DFT results

At the LDA level, hexagonal mercury monoxide ((0001) plane strained biaxially by -0.75%) shows a volume of 15.3 Å³/atom. Measurements on unstrained HgO (Imm2) find a volume of 16.13 Å³/atom (diffraction).